Computed values

compound, space group, case, theory, remark, result, lab value
orthorhombic CsCaI3, Pnma, -, r2SCAN+rVV10, -, density 4.26 g/cm³; energy above competing phases -24 meV/atom; cohesive energy 3.31 eV/atom, density = 4.1 g/cm³ (single crystal)
Tb-Mg compound Tb₂Mg, I4/mmm, -, r2SCAN+rVV10, -, share of the equilibrium shape on {001} 13 %, -
Y-Ir-Tl compound Y₁₁Ir₄Tl₉, Cmmm, neutral point defect V(Y), r2SCAN meta-GGA, -, change of the net moment by a vacancy 0.00 μB, -
GdScS3, Pnma, -, r2SCAN meta-GGA, -, volume 22 Å³/atom, volume = 21.24 Å³/atom (diffraction)
CuPt-ordered GaAs₀.₅P₀.₅, R3m, -, HSE06 hybrid DFT, -, calculated least direct gap 1.92 eV; calculated band gap with spin-orbit coupling 1.82 eV, "GaAs0.5P0.5 (alloy, F-43m): smallest direct gap = 2.04 eV (polycrystal, 1e+17 carriers per cm³, 300 K, electroreflectance), band gap = 2.05 eV"
Li₂GeVO₅, P4/nmm, -, r2SCAN+rVV10, -, volume 10 Å³/atom, -
Ga₄Al₂O₉ (gallium aluminum oxide), P-3c1, -, r2SCAN+rVV10, -, energy of formation -2.5 eV/atom, -
InNb₃O₉ (indium niobium oxide), C2/c, -, r2SCAN meta-GGA, -, energy of formation -2.6 eV/atom, -
AgRhTe4, P2/m, (100) surface, r2SCAN meta-GGA, -, adsorption energy of O by r2SCAN 1.511 eV; adsorption energy of OOH by r2SCAN 3.77 eV; adsorption energy of O less that of OOH by r2SCAN -2.26 eV, -
MgS, F-43m, (110) surface, r2SCAN+rVV10, -, semilocal electron affinity 2.62 eV; semilocal ionisation energy 6.83 eV, -
Sr-Mg-Ga compound SrMg₃Ga₂, C2/m, (201) surface plane, r2SCAN meta-GGA, -, work function 3.0 eV, -
molybdenum sulfoselenide, P-3m1, point defect F(S), the study of a defect in HSE06 (with r2SCAN+rVV10's lattice and size correction), -, "defect's donor level by HSE06, below the conduction-band bottom 0.83 eV; defect's deepest level by HSE06, from the nearer band edge 0.49 eV", -
L12 TiAl3, Pm-3m, -, r2SCAN meta-GGA, -, energy of formation -0.4 eV/atom, TiAl3 (I4/mmm): formation enthalpy = -149.6 kJ/mol (from fcc Al and alpha-Ti)
La₃SbN₂, P-3m1, -, r2SCAN meta-GGA, -, net moment 0.0 μB/atom, -
AuCu3-type LaPb₃, -, -, r2SCAN meta-GGA, -, net moment 0.0 μB/atom, -
Ba-Mg compound Ba₂Mg₁₇, R-3m, (11-23) surface plane, r2SCAN+rVV10, -, surface energy 0.8 J/m2, -
Ag₂GeTe₂S, Cmc2₁, -, r2SCAN+rVV10, -, bulk modulus 49 GPa, -
CaCr4C4, I4/m, (100) surface, r2SCAN+rVV10, -, surface energy 2.1 J/m2, -
tin hexaselenohypodiphosphate (010), Pc, -, r2SCAN+rVV10, -, ionization energy 5.7 eV, -
Li₂Ba₅W₃O₁₅ (lithium barium tungsten oxide), P6₃mc, -, r2SCAN meta-GGA, -, net moment 0.0 μB/atom, -
Sr4Co3O10, P21/c, -, r2SCAN meta-GGA, the magnetic order is undecided, largest atomic moment 0.79 μB; magnetisation 0.17 T; lead of parallel spins over the best other order -1 meV per magnetic atom, -
Pd6PtCu, Fm-3m, "(111) surface, sites: 1", "RPA, on RPBE's structures", -, adsorption energy of O in the RPA 0.94 eV, -
Sc₃FeGe₃ (scandium iron germanide), C2/m, -, r2SCAN meta-GGA, -, net moment 0.0 μB/atom, -
α-PdBi₂, -, -, r2SCAN+rVV10, -, energy of formation -0.2 eV/atom, -